First-principles data

With PBEsol, we obtain for ThNi₂Ge₂ (I4/mmm) a mean density of states in a window of roughly ±0.2 eV centred on EF of 0.571 states/eV per atom.

Calculations on NaCl-type potassium bromide with rSCAN yield a harmonic mean of the directional hole effective masses of 1.366 m_0.

Calculations on ordered Sn₀.₁₂₅Si₀.₈₇₅C (P3m1) with PET-OMat-S (machine-learned potential) yield a ΔEf of -0.05 eV atom⁻¹.

Calculations on Nb3Mo (Fm-3m) with MACE-MPA-0 (machine-learned potential) yield an elastic stiffness constant C11 of 347.5 GPa, an elastic stiffness constant C12 of 129.8 GPa and an elastic stiffness constant C44 of -0.79 GPa.

Calculations on an atomically thin sheet of FeCoTe₂ (in-plane εxx = εyy = +1.5%) with PBEsol (remark: doubtful) yield a mean density of states in a window of roughly ±0.2 eV centred on EF of 0.603 states/eV per atom, an energy relative to the unstrained structure of 3.072 meV atom⁻¹ and a mean normal membrane stress (tension positive) of 0.905 N/m.

Calculations on La₂MnAlO₆ (P4/mmm) with LDA yield a density of states at the Fermi level of 0.313 states/eV per atom, a spin polarisation of the electronic states near the Fermi level of -61.01 % and a maximum atom-resolved spin moment of 2.259 μB.

Calculations on rhombohedral bismuth iron oxide ((0001) plane strained biaxially by -1.5%) with PBEsol yield a calculated minimum direct band gap of 0.804 eV.

With PBE, we obtain for indium monobismuthide (InBi) (P4/nmm) a product of resistivity and electron mean free path along the c direction of 34.84 10⁻¹⁶ Ω m².

Calculations on rock-salt indium mononitride (Fm3̄m) (uniaxial [001] strain of +0.8%) with GFN1-xTB (tight binding) yield an energy relative to the unstrained structure of 0.904 meV atom⁻¹ and a tension-positive uniaxial stress of 2.162 GPa.

Calculations on alpha-quartz SiO2 (P3121) (-2% biaxial strain in the (0001) plane) with PBEsol yield a volume of 12.4 Å3/atom. In experiments on unstrained SiO2 (P3221), the volume is 12.54 Å³/atom (diffraction).

Calculations on LiMg₁₄Hf (Amm2) with PBEsol yield a volume of 22.1 Å3/atom.

Calculations on TiReSe₄ (P6̄m2) with r²SCAN yield a mean density of states in a window of roughly ±0.2 eV centred on EF of 0.678 states/eV per atom.

With PBEsol, we obtain for CsNaMnF6 (F-43m) a volume of 16.9 Å3/atom.

With PBE+D3(BJ), we obtain for Ga₃P₂As (Imm2) an incompressibility of 79 GPa.

Calculations on an atomically thin sheet of SnGaSbTe₄ with HSE06 (remark: doubtful: so small a gap may close between the k-points) yield a calculated Eg of 0.10 eV.

With PBEsol, we obtain for an atomically thin sheet of indium(II) sulfide (InS) (remark: without LO-TO splitting) an ω_max(Γ) of 292 1/cm.

Calculations on SnPtS₄ (C2/m) ((100) plane strained biaxially by -2%) with PBE+D3(BJ) yield a lattice constant a of 12.68 angstrom, a b lattice parameter of 3.542 angstrom, a length of lattice vector c of 6.131 angstrom, a density ρ of 6.069 g/cm^3, an average distance from each atom to its closest neighbor of 2.416 angstrom and a minimum distance from S to its nearest neighbors of 2.387 angstrom.

With PBE+U, we obtain for Gd₅Al₂Sb₆ (Pbam) a lattice constant a of 11.59 angstrom, a b lattice parameter of 14.87 angstrom and a length of lattice vector c of 4.275 angstrom.

With LDA, we obtain for Sc₇YN₈ (Cmmm) a density ρ of 4.730 g/cm^3, an average distance from each atom to its closest neighbor of 2.200 angstrom, a lattice constant a of 6.353 angstrom, a b lattice parameter of 17.95 angstrom, a length of lattice vector c of 3.174 angstrom and a mean bond length between the Y site and its 6 nearest neighbours of 2.307 angstrom.

Calculations on Hf₂ZrTiO₈ (C222) ((001) plane strained biaxially by +1.5%, remaining dimensions unchanged) with r²SCAN (remark: without LO-TO splitting) yield an ω_max(Γ) of 803 1/cm.

Calculations on WVO₄ (Pnc2) with SevenNet-0 (machine-learned potential) yield an incompressibility of 169 GPa.

Calculations on rock-salt scandium monoarsenide with SCAN yield a volume of 20.4 Å3/atom. Measurements on ScAs (Fm-3m) find a volume of 20.39 Å³/atom (diffraction).

With HSE06@PBE, we obtain for HfMoO5 (C2) (at 8 GPa) a calculated minimum direct band gap of 3.820 eV.

With PBEsol, we obtain for ordered Hf₀.₂₅Zr₀.₇₅O₂ (Pmm2) (remark: doubtful: it includes the strain energy of another functional's geometry) a ΔEf of -3.54 eV atom⁻¹.